Computed values

(11-20) LuFrS$_{2}$ surface (R-3m, #166), 7.9 Å film / sX-LDA / calculated direct band gap 2.590 eV
SrP$_{2}$ (P2$_{1}$/c, #14) / sX-LDA / calculated direct band gap 1.103 eV [experiment: smallest direct gap 1.5 eV (UV-vis spectroscopy)]
(010) Ga$_{2}$CuAsSe$_{2}$ surface (Cmc2$_{1}$, #36), 10.3 Å film / vdW-DF / calculated direct band gap 0.942 eV
Cu2ZnSiS3Te (Cm) / hybrid DFT (HSE06) / calculated direct band gap 1.985 eV
Hg$_{2}$MgTe$_{3}$ (Imm2, #44) / DFT (r2SCAN) / calculated direct band gap 0.571 eV
HgCd$_{2}$MgTe$_{4}$, thin (11-20)-oriented layer, about 9 Å thick / hybrid DFT (HSE06) / calculated direct band gap 2.120 eV
(010) HgMgS$_{2}$ surface (Pna2$_{1}$, #33), 8.1 Å film / hybrid DFT (HSE06) / calculated direct band gap 2.987 eV
(11-20) GaYN$_{2}$ surface (P3m1, #156), 3.5 Å film / rSCAN / calculated direct band gap 1.988 eV
(100) Al$_{2}$InP$_{2}$Sb surface (I-4m2, #119), 6.2 Å film / LAK / calculated direct band gap 0.794 eV
PoGa2Se4 (I4/m), (100) surface, 11.3 Å film / hybrid DFT (HSE06) / calculated direct band gap 2.004 eV
RhAsTe, thin (001)-oriented layer, about 12 Å thick, with Sb for the outermost As / HISS / calculated direct band gap 0.843 eV
(10-10) Zn$_{2}$Cd$_{3}$MgS$_{6}$ surface (P31m, #157), 17.9 Å film / hybrid DFT (HSE06) / calculated direct band gap 2.980 eV
Hg3STe2 (Cmc21) / HISS / calculated direct band gap 0.409 eV
(100) PtTl$_{2}$Cl$_{5}$Br surface (I4mm, #107), 10.4 Å film / hybrid DFT (HSE06) / calculated direct band gap 2.847 eV
(100) SnCdK$_{2}$S$_{4}$ surface (C2, #5), 14.2 Å film / HISS / calculated direct band gap 3.378 eV
Sn$_{3}$GeSSe$_{7}$ (Cm, #8) / HISS / calculated direct band gap 1.444 eV / hole effective mass (harmonic mean over directions) 0.390 m0
Ga$_{5}$P$_{2}$As$_{2}$Sb (C2, #5) / DFT (PBEsol) / calculated direct band gap 0.780 eV
Ge2Si3 (C2/c) / TM / calculated direct band gap 1.237 eV
KFrI$_{2}$ (R-3m, #166) / DFT (PBEsol) / calculated direct band gap 3.570 eV
Pb2SnSeTe2 (P3m1), (11-20) surface, 6.7 Å film / DFT (PBEsol) / calculated direct band gap 0.666 eV
SrScCuSSe2 (Cmcm) / OFR2 / calculated direct band gap 1.129 eV
Te$_{2}$As$_{2}$S (R-3m, #166) / MS-PBEl / calculated direct band gap 0.711 eV
InB3N4 (P3m1) / WC (remark: doubtful: the gap is so narrow that the bands may be crossed or inverted) / calculated direct band gap 0.108 eV
(010) BiAuSrSe$_{3}$ surface (P2$_{1}$/m, #11), 12.2 Å film / DFT (r2SCAN) / calculated direct band gap 1.468 eV
CuAlSeTe (Cc), (010) surface, 8.2 Å film / HISS / calculated direct band gap 2.837 eV
LaHBr$_{2}$ (P6$_{3}$/mmc, #194), atomically thin sheet, 2 layers / HSE06+D3 / calculated direct band gap 5.157 eV
YZnAsO (R-3m), (11-20) surface, 3.9 Å film / DFT (LDA) / calculated direct band gap 1.577 eV [experiment: bulk YZnAsO (P4/nmm): band gap 1.9 eV (optical)]
(11-20) trigonal ZrLi$_{2}$F$_{6}$ surface, 10.0 Å film / HISS / calculated direct band gap 9.204 eV
(010) InAgTe$_{2}$ surface (Pna2$_{1}$, #33), 9.1 Å film / hybrid DFT (HSE06) / calculated direct band gap 1.935 eV [experiment: bulk InAgTe2 (I-42d): smallest direct gap 1.12 eV (300 K, absorption)]
Cs2TiF4Cl2 (C2/m), (010) surface, 13.7 Å film / mBEEF / calculated direct band gap 3.720 eV
Zn5SSe2Te2 (Cm) / HISS / calculated direct band gap 2.350 eV
(001) scheelite-type RbO$_{4}$I surface, 12.9 Å film / HSEsol / calculated direct band gap 4.713 eV